Computed values

crystal	space group	method	V/N [A^3/atom]	observed
InSb2Te4	R-3m	r2SCAN	33	-
FeCo8	I4/mmm	r2SCAN	11	-
La2GdO3	Immm	r2SCAN	16	-
TmGaO3	P63cm	r2SCAN	12	-
Sc2ReSi2	P4/mbm	r2SCAN	17	-
ErMn2B6	Immm	r2SCAN	9	-
SrS3 (strontium trisulfide)	Aea2	rev-vdW-DF2	24	-
W2Si	Fddd	optB86b-vdW	14	-
AlTa2O6	P4_2/mnm	r2SCANh	11	-
wurtzstannite copper zinc germanium sulfide	-	HSE06	19	-
Zn5Se4S	I-4	r2SCAN+rVV10	22	-
wolframite-type indium niobate	-	r2SCAN+rVV10	12	volume 11.96 Å³/atom (diffraction)